DFT results

| Compound | Symmetry | System | experimental value | Method | Result |
|---|---|---|---|---|---|
| rhombohedral lithium aluminum telluride | R3 | - | - | r²SCAN+rVV10 | crystallographic density Dx 3.41 g cm⁻³; energy above the lowest-energy combination of other phases 137 meV/atom; atomisation energy per atom 3.28 eV/atom |
| Nd2O3 | R-3c | (01-12) surface | - | r²SCAN | surface energy σ 1.00 J/m2 |
| triclinic F₈TaTl | P1̄ | - | - | r²SCAN | formation energy from the elements -2.86 eV/atom |
| Li2BiTaO6 | P2/c | - | - | HSE06 | calculated band gap Eg 3.18 eV |
| tetragonal CoHPt | P4/mmm | - | - | r²SCAN | maximum on-site magnetic moment 1.96 Bohr magnetons; magnetisation μ0M 0.00 T; abs(P(EF)) 0.00 %; energetic preference for ferromagnetism over the lowest-lying alternative ordering -60 meV per magnetic atom |
| tetragonal LaPtRuSi₂ | P4/nmm | - | - | r²SCAN | magnetic moment 0.00 μB per atom |
| tetragonal InNb₈SSe₆Ta₈ | P4mm | - | - | r²SCAN+rVV10 | crystallographic density Dx 10.55 g cm⁻³; energy above the lowest-energy combination of other phases 21 meV/atom; atomisation energy per atom 6.51 eV/atom; density of states at the Fermi energy 0.47 per eV per atom |
| tetragonal iron trialuminide | P4₂/mnm | interstitial H atom | - | r²SCAN | relaxation volume of one H interstitial 1.4 Å3; change in total magnetic moment of the cell on adding one H atom 1 Bohr magnetons |
| orthorhombic GeIrTa | Pnma | - | GeIrTa (cubic half-Heusler (LiAlSi-type), F-43m): band gap = 1.64 eV (ceramic, 300 K, UV-vis diffuse reflectance) | HSE06 | calculated band gap Eg 0.00 eV |
| HfFe6Si6 | Immm | - | - | r²SCAN | average volume per atom 12.5 Å3/atom |
| orthorhombic Ni₄SnZn₃ | Pmmn | - | - | a learned potential, on a structure that the potential relaxed and DFT didn't | mean atomic volume of the structure optimised with a machine-learned potential and not with DFT 12.64 Å3/atom; energy of formation ΔEf from a machine-learned interatomic potential at the geometry optimized with that potential rather than DFT -0.274 eV/atom; MLP-predicted formation energy with respect to competing phases for a structure relaxed by the MLP only, without DFT 22 meV/atom |
| triclinic F₁₁H₈N₃O₂Zn₈ | P1 | - | - | DD-RSH-CAM with spin-orbit coupling | calculated band gap Eg 7.97 eV |
| orthorhombic Sb₄Sc₅Te | Immm | - | - | r²SCAN+rVV10 | crystallographic density Dx 5.55 g cm⁻³; energy above the lowest-energy combination of other phases 5 meV/atom; atomisation energy per atom 4.67 eV/atom; density of states at the Fermi energy 0.25 per eV per atom |
| monoclinic AlGa₃Li₄N₈Sr₄ | Pm | - | - | r²SCAN | magnetic moment 0.00 μB per atom |
| tetragonal Al₂Ru₃Ti₆Zn | I4/mmm | (105) facet | - | r²SCAN | workfunction 3.75 eV |
| monoclinic VO₂F·H₂O | P2₁ | - | - | r²SCAN+rVV10 | bulk elastic modulus 37 GPa |
| rock-salt TaC | Fm-3m | - | bulk modulus = 344 GPa (room-temperature experiment of Brown et al. 1966) | r²SCAN | bulk elastic modulus 341 GPa |
| trigonal N₂₀Zr₁₉ | P3̄m1 | - | - | r²SCAN | crystallographic density Dx 7.04 g cm⁻³; energy above the lowest-energy combination of other phases 55 meV/atom; atomisation energy per atom 7.10 eV/atom; density of states at the Fermi energy 0.10 per eV per atom |
| orthorhombic AcCs₂F₅ | Pnma | - | - | DD-r²SCANH with spin-orbit coupling | calculated band gap Eg 10.93 eV |
| rhombohedral Al₃Lu₂Os | R3̄m | (022̄1) facet | - | r²SCAN | workfunction 3.82 eV |
| Ba3LaCu4OSe4F3 | P-1 | (1-22) surface | - | r²SCAN | Ead (intact H₂, r2SCAN) -0.12 eV |
| triclinic Se₃SiTl₂ | P1̄ | - | - | r²SCAN+rVV10 | calculated minimum direct band gap 1.89 eV |
| tetragonal CdCu₂Mg₃Rh₂Sb₄ | P4̄m2 | (114) facet | - | r²SCAN+rVV10 | surface energy σ 1.12 J/m2 |
| monoclinic BaLaO₈Y₄ | P2₁/m | - | - | r²SCAN | average volume per atom 15.1 Å3/atom |